Simulation summary

PBEsol gives zinc-blende ZnSe [F-43m] (+1% uniaxial strain along [111]) a mean atomic volume of 22.5 Å^3/atom. In the lab, unstrained ZnSe (F-43m) shows a volume of 22.76 Å³/atom (diffraction).
HSE06@PBE gives Mg3Se2S [Cmc21] (+1% biaxial strain in the (010) plane) a computed VBM–CBM gap of 3.79 eV.
revTPSS predicts that cubic boron arsenide has a computed VBM–CBM gap of 1.08 eV. Measurements on it find a band gap of 1.82 eV (zincblende).
PET-MAD-S 1.6+D3(BJ) (machine-learned potential) gives tetragonal SrAl₂ZrO₆ [#123] (at 2 GPa) a mean atomic volume of 9.9 Å^3/atom.
HSEsol predicts that monoclinic GaAlO3 [C2/m] (-1.6% uniaxial strain along [100]) has a computed direct gap Eg,dir of 5.456 eV. In experiments on GaAlO3 (alloy, R-3c), the band gap is 6.45 eV (film, XPS energy-loss onset).
r2SCAN gives a 2D form of ZrSn₃S₈ (under an in-plane biaxial strain of -2.4%) an ionization energy of 6.79 eV.
r2SCAN+rVV10 gives a 2D form of Bi₄Se₃S₃ a computed direct gap Eg,dir of 1.292 eV.
HSE06+D3(BJ) gives cubic sodium tetraselenophosphate [#217] a computed VBM–CBM gap of 1.99 eV.
PBE gives rhombohedral ScFe₃O₆ [#146] an enthalpy of formation of -1.81 eV per atom.
PBE gives Ti2N2Se [Cmc21] a hole eff. mass (directional harmonic avg.) of 0.884 mₑ.
TPSS gives wurtzite silicon carbide (biaxial ε∥ = +1.5%, (10-10) plane) a computed VBM–CBM gap of 2.26 eV. In the lab, unstrained SiC (2H, P63mc) shows a band gap of 3.2 eV.
HSE06@PBE predicts that strontiofluorite (strontium fluoride) has a computed VBM–CBM gap of 9.13 eV.
PBE gives cubic TlO₄I [#216] a ρ_calc of 4.429 g/cm3, an average distance from each atom to its closest neighbor of 2.082 Å, a length of lattice vector a of 8.401 Å and a ⟨d⟩ from the I site to its 4 NNs of 1.801 Å.
PET-OMAD-S (machine-learned potential) predicts that orthorhombic InGa₂N₃ [#44] has an enthalpy of formation of -0.38 eV per atom.
PET-OMat-S (machine-learned potential) gives tetragonal MnPtNi₆ [#123] (remark: without LO-TO splitting) a highest optical phonon frequency at Γ of 272 cm-1.
PBE predicts that trigonal MnFePtCo₉ [#156] has a mean atomic volume of 11.6 Å^3/atom.
PBE gives tetragonal TiTaO₄ [#119] (ε_[100] = -1.5%, uniaxial) a lattice parameter c of 9.966 Å, a ρ_calc of 6.368 g/cm3, an average distance from each atom to its closest neighbor of 1.989 Å, a minimum first-shell coordination distance d_min of O of 1.977 Å, a maximum distance from O to its first-shell neighbors of 2.128 Å and a strain averaged over the two transverse directions of 0.769 %.
r2SCAN predicts that Sr2NbTiO6 [P4/mmm] (at 8 GPa) has a computed VBM–CBM gap of 0.00 eV.
HSE03 gives tetragonal Cr₂OSe [#115] (FM ordering) a net magnetization of 1.50 Bohr magnetons per atom.
rVV10 gives trigonal In₂Al₄N₃Sb₃ [#156] a mean atomic volume of 19.9 Å^3/atom.
r2SCAN predicts that a 2D form of SnZnSe₂ (in the unit cell of SnZnS₂) (remark: doubtful) has an ionization energy of 4.62 eV.
PBEsol gives a 2D form of BiSbSe₃ (under an in-plane biaxial strain of +0.75%) (remark: without LO-TO splitting) a highest optical phonon frequency at Γ of 197 cm-1.
PBE predicts that triclinic Pb₁₁Si [#1] has a ρ_calc of 10.36 g/cm3, an average distance from each atom to its closest neighbor of 3.378 Å, a length of lattice vector a of 6.136 Å, a unit-cell parameter b of 7.877 Å, a lattice parameter c of 8.647 Å and a ⟨d⟩ from the Pb site to its 4 NNs of 3.431 Å.
PBE gives trigonal Mg₃S₂Se [#156] (at 4 GPa) a mean atomic volume of 22.7 Å^3/atom.
PBEsol predicts that tetragonal Sr₂TiSnO₆ [#123] has a length of lattice vector a of 5.622 Å, a lattice parameter c of 3.994 Å, a ρ_calc of 5.759 g/cm3, an average distance from each atom to its closest neighbor of 2.130 Å, a minimum first-shell coordination distance d_min of Sr of 2.811 Å and a maximum distance from Sr to its first-shell neighbors of 2.818 Å.
HSE06@PBE gives monoclinic Li₂GaAlO₄ [#12] (+3% biaxial strain in (001), no Poisson relaxation) a computed VBM–CBM gap of 5.87 eV.
PBEsol+U predicts that tetragonal NaCuO [#139] (biaxial ε∥ = -4.5%, (100) plane) has a computed VBM–CBM gap of 1.49 eV.
PBE predicts that MnCoOS [Cm] (+2% uniaxial strain along [010]) has a maximum spin magnetic moment on a single atom of 4.085 Bohr magnetons, a strain-induced change in total energy of 1.566 meV per atom and a uniaxial tensile stress (negative in compression) of 1.889 GPa.
r2SCAN+rVV10 predicts that monoclinic Sn₂Si₂CGe₃ [#6] has a N(E) within ~0.2 eV of EF of 0.026 states/eV per atom.
PBE predicts that trigonal HfPbCSn [#156] (in the unit cell of GePbCSn) has a computed VBM–CBM gap of 0.00 eV.
PBEsol gives monoclinic KCrBi₂O₇ [#5] a ⟨d⟩ from the Bi site to its 4 NNs of 2.230 Å.
HSE06@PBE gives orthorhombic SiMoN₂H₄ [#38] a computed VBM–CBM gap of 2.60 eV.